First-principles data

CdRbSbCl6 [P312, no. 149]; PBEsol (remark: doubtful); mean electron mass 1.09 m_e
Mg3Hf2TiIr3Ga3 [Imm2], +1.2% biaxial strain in the (001) plane; r2SCAN (remark: without LO-TO splitting); top optical phonon 357 cm-1
AlTaHf2C4 [Pmmm, no. 47]; SevenNet-l3i5 (machine-learned potential) (remark: without LO-TO splitting); top optical phonon 726 cm-1
gamma-magnesium orthogermanate, +1.2% uniaxial strain parallel to [001]; r2SCAN; lowest optical phonon at the zone centre (negative if imaginary) 192.7 cm⁻¹; mean lattice thermal conductivity at 300 K 32.88 W/(m K); lattice thermal conductivity across the c axis at 300 K 33.15 W/(m K); lattice thermal conductivity along the c axis at 300 K 32.35 W/(m K); mean lattice thermal conductivity at 300 K with a single isotope of each element 34.26 W/(m K)
Ga3AlSb3As [Pm]; LDA; energy of mixing from Ga3AlSb4 and Ga3AlAs4 in the Amm2 structure 24.59 meV/atom
rock-salt cadmium selenide, (001)-plane biaxial strain: -1%; WC; calculated band gap 0.00 eV; vs experiment: unstrained CdSe (P63mc): band gap 1.7 eV (bulk)
TiSnO3 [P21/m, no. 11]; CAM-B3LYP; calculated band gap 6.20 eV; vs experiment: TiSnO3 (R-3): band gap 1.82 eV (powder, diffuse reflectance)
NbTaTiC3 [P-3m1, no. 164]; PBEsol; phonon-limited resistivity at 300 K 19.9 μΩ cm